La$_3$RhSe$_2$ [I4/mmm, #139] | r²SCAN | mass per unit volume: 6.64 g/cc | formation energy with respect to competing phases: 40 meV per atom | atomization energy per atom: 5.45 eV per atom | D(E$_F$): 0.65 per eV per atom
Ta$_3$O$_7$F [Cmmm, #65] | the Bethe-Salpeter equation for an X-ray absorption spectrum (on r²SCAN's bands) (remark: at one of O's 3 sites) | σ$_{abs}$ at the first O K-edge XAS peak (BSE): 1.17 Mb
BaSiN$_2$ [Cmce, #64] | r²SCAN | computed energy gap: 3.42 eV [experiment: band gap 4.1 eV (powder, diffuse reflectance)]
Ba$_3$Co(CN)$_3$ [P6$_3$/m, #176] | derived from AMSET without the carriers' screening of phonons (r²SCAN's bands fitted to HSE06's, with spin-orbit coupling), and from the phonons' Boltzmann equation (r²SCAN) | maximum p-type thermoelectric figure of merit at 600 K (κ$_L$ scaled from 300 K): 0.203
LaCuTe$_2$ [P3m1, #156] | r²SCAN | magnetization M: 0.00 μB/atom
Cu$_2$In$_2$Te$_3$S(101) surface [C2, #5] | r²SCAN+rVV10 | E$_{surf}$: 0.51 J/m^2
Zn$_2$TeSe [I$\bar{4}$2d, #122] | HSE06 | computed minimum direct energy gap: 2.13 eV | bandgap calculated with spin–orbit coupling (SOC): 1.93 eV | mass per unit volume: 5.40 g/cc | formation energy with respect to competing phases: 15 meV per atom [experiment: ZnSe0.5Te0.5 (alloy, F-43m): band gap 2.3 eV]
calcite-type ZnCO$_3$(10$\bar{1}$4) surface | r²SCAN+rVV10 | VBM depth below vacuum: 7.00 eV